{"compound": "Co2 Ni1 Pt1", "space_group": "Cmmm", "method": "DFT-PBE", "formation energy [eV/atom]": -0.03}
{"compound": "O3 Y2", "space_group": "R-3c", "system": "-0.75% (0001) biaxial strain", "method": "DFT-PBEsol", "electron effective mass [m_e]": 0.47}
{"compound": "In4As3P", "space_group": "P-43m", "method": "SCAN", "remark": "without LO-TO splitting", "highest zone-center phonon [cm-1]": 295}
{"compound": "W", "space_group": "Im-3m", "system": "-1.5% biaxial strain in the (110) plane", "method": "DFT-PBEsol", "calculated band gap [eV]": 0.00, "observed": "unstrained W (Im-3m): band gap = 0 eV (a metal, no gap)"}
{"compound": "Pt2Ni2SiGe3", "space_group": "Pm", "system": "+1.5% biaxial strain in the (001) plane", "method": "PET-OMat-S (machine-learned potential)", "energy relative to the unstrained cell [meV/atom]": 3.974, "mean in-plane stress, positive in tension [GPa]": 2.781}
{"compound": "Cd1 Mn1 Se1 Te1", "space_group": "R3m", "system": "AFM, alternating (0001) planes", "method": "DFT-PBEsol", "density [g/cm³]": 5.368, "mean distance to the nearest neighbour [Å]": 2.618}
{"compound": "Co1 Fe2 Mn1 Ni8", "space_group": "Pmm2", "system": "+1.6% (010) biaxial strain", "method": "DFT-PBE", "magnetic moment [μB/atom]": 1.31}
{"compound": "Ge1 Mg1 N2", "space_group": "R-3m", "system": "+1% (0001) biaxial strain", "method": "DFT-PBEsol", "energy relative to the unstrained cell [meV/atom]": 3.205, "mean in-plane stress, positive in tension [GPa]": 5.281}
{"compound": "Nb1 S4 Sb1", "space_group": "P-6m2", "method": "DFT (LDA)", "elastic constant C33 [GPa]": 69.92, "elastic constant C44 [GPa]": 1.74}
{"compound": "Mo1 N2 Ti3", "space_group": "C222_1", "method": "DFT-PBE", "volume [Å³/atom]": 12.5}
{"compound": "Pb2HfZrO6", "space_group": "P4/mmm", "method": "DFT-r2SCAN", "remark": "doubtful", "hole mass (harmonic mean over directions) [m_e]": 1.587}
{"compound": "Co1 F3 Rb1", "space_group": "Pm-3m", "method": "DFT (LDA)", "largest spin moment on one atom [μB]": 2.597, "observed": "Co1 F3 Rb1 (phase not stated): ordered moment = 3 μB (for Co, 4.2 K)"}
{"compound": "W2Mo2GeSi7", "space_group": "P4mm", "system": "+1.2% biaxial strain in the (001) plane", "method": "WC", "density of states within about 0.4 eV of the Fermi level [states/eV per atom]": 0.127}
{"compound": "Ge2 La1 Mn2", "space_group": "I4/mmm", "system": "-4.5% (001) biaxial strain", "method": "DFT (LDA)", "magnetic moment [μB/atom]": 0.67, "observed": "Ge2 La1 Mn2 (I4/mmm): net moment = 0.624 μB/atom (roughly, the net moment of a noncollinear order, at 10 K, by SQUID magnetometry, on a single crystal)"}
{"compound": "sinoite (Si2N2O)", "system": "+1% [100] uniaxial strain", "method": "DFT-PBE", "energy relative to the unstrained cell [meV/atom]": 0.985, "uniaxial stress, positive in tension [GPa]": 2.770}
{"compound": "perovskite MgGeO3", "space_group": "Pnma", "system": "-1.5% [001] uniaxial strain", "method": "DFT-PBEsol", "longest distance from Ge to its first shell of neighbours [Å]": 1.938, "mean transverse strain [%]": 0.369}
{"compound": "Al1 N5 Sc4", "space_group": "C2/m", "method": "optB88-vdW", "remark": "doubtful: the gap is so narrow that the bands may be inverted", "electron effective mass [m_e]": 0.27}
{"compound": "NaAsVO4", "space_group": "R-3", "method": "DFT-r2SCAN", "largest spin moment on one atom [μB]": 2.490}
{"compound": "S1 Te1 Ti1", "space_group": "P3m1", "method": "rVV10", "volume [Å³/atom]": 23.8}
{"compound": "Li1 Mo2 Na1 O4", "space_group": "C2/m", "system": "-1.6% (100) biaxial strain", "method": "DFT-PBEsol", "energy relative to the unstrained cell [meV/atom]": 7.544, "mean in-plane stress, positive in tension [GPa]": -7.321}
{"compound": "Bi1 In1", "space_group": "F-43m", "method": "MACE-MPA-0 (machine-learned potential)", "volume [Å³/atom]": 39.2, "observed": "Bi1 In1 (P4/nmm): volume = 29.88 Å³/atom (diffraction)"}
{"compound": "C5 Pb1 Si4", "space_group": "I-4", "method": "GFN1-xTB (tight binding)", "elastic Debye temperature [K]": 685.9}
{"compound": "C4 Si1 Sn3", "space_group": "P-43m", "method": "optB86b-vdW", "volume [Å³/atom]": 14.7}
{"compound": "Al1 As6 Ga3 In2", "space_group": "P3m1", "system": "+1% (0001) biaxial strain", "method": "DFT (LDA)", "volume [Å³/atom]": 24.4}
{"compound": "Heusler TmAu2In", "space_group": "Fm-3m", "method": "MACE-MPA-0 (machine-learned potential)", "bulk modulus [GPa]": 89}
{"compound": "Bi1 Ca2 Nb1 O6", "space_group": "Pmm2", "method": "MS2", "remark": "doubtful", "hole mass (harmonic mean over directions) [m_e]": 1.155}
{"compound": "Hf3 S5 Se1", "system": "free-standing 2D crystal, in-plane εxx = εyy = +1.5%", "method": "RPBE", "electron affinity [eV]": 4.89}
{"compound": "In2 O3", "space_group": "C2/m", "method": "DFT-PBE", "density [g/cm³]": 6.692, "mean distance to the nearest neighbour [Å]": 2.111, "lattice constant a [Å]": 12.34, "lattice constant b [Å]": 3.364, "lattice constant c [Å]": 6.916, "β of the conventional cell [°]": 106.2, "observed": "In2 O3 (cubic, Ia-3): density = 7040 kg/m³"}
{"compound": "YF3", "space_group": "Pm-3m", "system": "started as R32", "method": "DFT-HSE06", "calculated smallest direct gap [eV]": 9.704}
{"compound": "Ge3 Si1", "space_group": "R3m", "system": "under +1.2% shear between [0001] and [11-20]", "method": "GFN1-xTB (tight binding)", "remark": "without LO-TO splitting", "highest zone-center phonon [cm-1]": 324}
{"compound": "PdNi3Ge2Si2", "space_group": "Pm", "system": "+1.6% biaxial strain in the (100) plane", "method": "DFT-PBEsol", "remark": "doubtful", "energy relative to the unstrained cell [meV/atom]": 5.077}
{"compound": "TiSiO4", "space_group": "Cmmm", "method": "DFT-PBEsol", "remark": "doubtful", "static dielectric constant": 105.1, "observed": "Ti0.5Si0.5O2 (alloy): static permittivity = 23 (sol-gel film calcined at 600 C, 0.5 kHz to 13 MHz, approximate)"}